crystal & symmetry & system & measured & functional & remark & result \\
\hline
tetragonal Cl$_{4}$Zr & I$\bar{4}$2m, no. 121 & under 4 GPa & Cl4Zr (P2/c) at ambient pressure: volume = 27.82 Å³/atom (diffraction) & r²SCAN+D3(BJ) & - & cell volume per atom 25.0 Å³/atom \\
tetragonal AuInNi$_{2}$Sn$_{2}$ & P$\bar{4}$m2, no. 115 & cell parameters taken from Cu$_{2}$InAuSn$_{2}$ & - & r²SCAN & - & mean density of states in a window of roughly ±0.2 eV centred on E$_{F}$ 0.504 states/eV per atom \\
cubic AuNiTe & F$\bar{4}$3m, no. 216 & - & - & vdW-DF3-opt1 & - & cell volume per atom 19.0 Å³/atom \\
orthorhombic Ag$_{2}$GaSrZn & Imm2, no. 44 & - & - & PET-OMAD-S (machine-learned potential) & doubtful: it relaxed to a cell whose proportions differ from the given one's by over 8% & heat of formation -0.24 eV per atom \\